Simulation summary

Calculations on spinel ZnCo<sub>2</sub>S<sub>4</sub> with r2SCAN yield an energy released on O<sub>2</sub> uptake of 3.72 eV per molecule and a gravimetric O<sub>2</sub> uptake in the first step of 20.5 %.
Calculations on PrRuSi<sub>2</sub> (space group P2<sub>1</sub>/m, no. 11) with r2SCAN yield a mean atomic volume of 19 Å3/atom. Measurements on it find a volume of 18.32 Å³/atom (diffraction).
Calculations on LiBe<sub>2</sub>BS<sub>4</sub> (space group Pmn2<sub>1</sub>, no. 31) with PBE yield a magnetic moment of 0.0 Bohr magnetons per atom.
Calculations on Ag<sub>2</sub>Fe<sub>4</sub>Se<sub>2</sub>S<sub>5</sub> (space group C2, no. 5) with r2SCAN yield a formation energy of -0.4 eV/atom.
With r2SCAN+rVV10, we obtain for SrOs<sub>2</sub>As<sub>2</sub> (space group I4/mmm, no. 139) a formation energy of -0.4 eV/atom.
Calculations on SnTa2MoS6 (space group P6322) with r2SCAN with spin-orbit coupling yield a Rashba parameter at the conduction band minimum (r2SCAN) of 0.59 eV Å, a fraction of the CBM spin texture along a single axis (r2SCAN) of 100 %, an overall weight of one spin axis in the CB-edge spin texture with the r2SCAN meta-GGA of 100 % and a valley splitting at the valence band maximum (r2SCAN) of 0.000 meV.
Calculations on LaGdFeC<sub>2</sub> (space group Pnma, no. 62) with PBE yield a ρ of 7.53 g/cm3, a formation energy ΔE<sub>cp</sub> relative to the most competing phases of 63 meV atom⁻¹, a cohesive energy E<sub>c</sub> of 5.88 eV/atom and an electronic density of states at the Fermi level N(E<sub>F</sub>) of 0.67 per eV per atom.
With r2SCAN+rVV10, we obtain for KSbO<sub>2</sub> (space group C2/c, no. 15) a formation energy of -1.7 eV/atom.
With r2SCAN+rVV10, we obtain for GePN3 (space group C2/c) a formation energy of -0.3 eV/atom.
With optB86b-vdW, we obtain for Pb<sub>2</sub>CdF<sub>6</sub> (space group I4/mmm, no. 139) a theoretical band gap E<sub>g</sub> of 3.2 eV.
With PBE, we obtain for BaZr(BO<sub>3</sub>)<sub>2</sub> (space group R-3, no. 148) a formation energy of -2.9 eV/atom.
Calculations on Y<sub>2</sub>CoRu<sub>3</sub>Si<sub>4</sub> (space group P-4m2, no. 115) with r2SCAN yield a modulus of rigidity of 89 GPa and an elastic modulus of 225 GPa.
Calculations on Ra<sub>2</sub>BaMoO<sub>6</sub> (space group I4/m, no. 87) with HSE06 yield a theoretical band gap E<sub>g</sub> of 3.4 eV.
Calculations on LiFeW3Cl12 (space group P312) with r2SCAN+U+rVV10 yield a maximum local magnetic moment of 3.59 μ_B, a net magnetization of 0.03 T and an energy by which FM order is favored over the best competing order of -126 meV per magnetic atom.
Calculations on MgMoBe<sub>4</sub> (space group F-43m, no. 216) with r2SCAN yield a magnetic moment of 0.0 Bohr magnetons per atom.
With r2SCAN+U, we obtain for Li<sub>2</sub>CoAlO<sub>4</sub> (space group P4<sub>1</sub>22, no. 91) a mean atomic volume of 8 Å3/atom.
Calculations on Mg<sub>3</sub>Nb<sub>2</sub>O<sub>8</sub> (space group Cmce, no. 64) with HSE06 yield a formation energy of -2.8 eV/atom.
Calculations on Sb<sub>2</sub>O<sub>3</sub> (space group C2/m, no. 12) with r2SCAN+rVV10 yield a magnetic moment of 0.0 Bohr magnetons per atom.
With PBE, we obtain for calcite-type AlBO3 (space group R-3c) a ρ of 3.49 g/cm3 and a cohesive energy E<sub>c</sub> of 6.49 eV/atom.
Calculations on Be2Au2Cr3O12 (space group C2) with PBE yield a mean atomic volume of 17 Å3/atom.
Calculations on Ca12SbCl27 (space group R-3) with r2SCAN+rVV10 yield a ρ of 2.65 g/cm3, a formation energy ΔE<sub>cp</sub> relative to the most competing phases of 88 meV atom⁻¹ and a cohesive energy E<sub>c</sub> of 4.17 eV/atom.
Calculations on NbH<sub>3</sub> (space group Fm-3m, no. 225) with r2SCAN yield a magnetic moment of 0.0 Bohr magnetons per atom.
With r2SCAN+rVV10, we obtain for Li<sub>3</sub>Sc<sub>3</sub>Te<sub>2</sub>O<sub>12</sub> (space group R3, no. 146) a magnetic moment of 0.0 Bohr magnetons per atom.
With r2SCAN+U, we obtain for CoMn<sub>2</sub>F<sub>6</sub> (space group Pnnm, no. 58) a ρ of 4.11 g/cm3 and a formation energy ΔE<sub>cp</sub> relative to the most competing phases of 2 meV atom⁻¹.
With PBE, we obtain for Heusler LiNi2Ge (space group Fm-3m) a modulus of rigidity of 42 GPa and an elastic modulus of 114 GPa.
With r2SCAN, we obtain for EuP₂O₃N₂ (space group C2, no. 5) a theoretical smallest direct gap of 1.54 eV.
Calculations on K2TiS3 (space group Cmcm) with HSEsol yield a theoretical band gap E<sub>g</sub> of 2.0 eV.
With r2SCAN, we obtain for Ti<sub>5</sub>GeAs<sub>2</sub> (space group Cmcm, no. 63) (remark: the magnetic order is undecided) a maximum local magnetic moment of 0.22 μ_B, a net magnetization of 0.06 T, an unsigned degree of spin polarisation at E<sub>F</sub> of 11 % and an energy by which FM order is favored over the best competing order of 2.9 meV per magnetic atom.
With r2SCAN, we obtain for TlPF<sub>6</sub> (space group Fm-3m, no. 225) a formation energy of -2.7 eV/atom.
With PBE, we obtain for NaFePO<sub>4</sub> (space group Cmcm, no. 63) a theoretical smallest direct gap of 0.35 eV.
Calculations on NaNi<sub>3</sub>AlO<sub>5</sub> (space group P2<sub>1</sub>/m, no. 11) with r2SCAN yield a ρ of 5.48 g/cm3, a formation energy ΔE<sub>cp</sub> relative to the most competing phases of 44 meV atom⁻¹ and a cohesive energy E<sub>c</sub> of 5.07 eV/atom.
Calculations on Mg(OH)<sub>2</sub>·H<sub>2</sub>O (space group P2<sub>1</sub>, no. 4) with r2SCAN+D3 yield a formation energy of -1.6 eV/atom.